First-principles data

Task: estimate the PBEsol result for MoTiN2 (space group R3m).
Answer: computed band-gap energy 0.00 eV

Q: What does PET-OMat-S (machine-learned potential) give for rhombohedral trinickel disulphide?
A: The E_form is -0.36 eV atom⁻¹.
In the lab, it shows a formation enthalpy of -216.3 kJ/mol (hexagonal, 298 K).

Task: estimate the PBEsol result for 9R Li (space group R-3m) (+2.25% shear strain between [11-20] and [0001]).
Answer: mean density of states in a window of roughly ±0.2 eV centred on E_F 0.496 states/eV per atom, average v_F 7.708 10⁵ m/s, intraband plasma frequency ω_p (isotropic average) 6.532 eV, mean ρ_0 × λ over crystal directions 9.533 10⁻¹⁶ Ω m², E(ε) − E(0) 0.187 meV atom⁻¹ and τ 0.119 GPa
Experiment gives unstrained Li (Im-3m) a plasma energy of 6.4 eV (Drude fit to optical data).

Task: estimate the PBEsol result for rock-salt LaP (space group Fm-3m) (-1.5% uniaxial strain along [001]).
Answer: mean atomic volume 26.4 A^3/atom
Measurements on unstrained LaP (Fm-3m) find a volume of 27.18 Å³/atom (diffraction).

Task: estimate the LDA result for Ta2RuCu (space group I4/mmm).
Answer: mean atomic volume 14.7 A^3/atom

Task: estimate the PBEsol result for BeZnS2 (space group P3m1).
Answer: lattice parameter along the a axis 3.596 angstrom, unit cell dimension c 5.959 angstrom, calculated density 3.446 g/cm³ and mean nearest-neighbor separation 2.156 angstrom

Q: What does PET-OMat-S (machine-learned potential) give for WMoGe (space group P3m1)?
A: The E_form is 0.30 eV atom⁻¹.

Q: What does r2SCAN give for NbRuCo2 (space group P4/mmm)?
A: The mean density of states in a window of roughly ±0.2 eV centred on E_F is 0.902 states/eV per atom, the average v_F is 3.547 10⁵ m/s, the intraband plasma frequency ω_p (isotropic average) is 5.347 eV, the in-plane Drude plasma frequency is 5.121 eV, the unscreened plasma frequency along c is 5.772 eV and the mean ρ_0 × λ over crystal directions is 7.280 10⁻¹⁶ Ω m².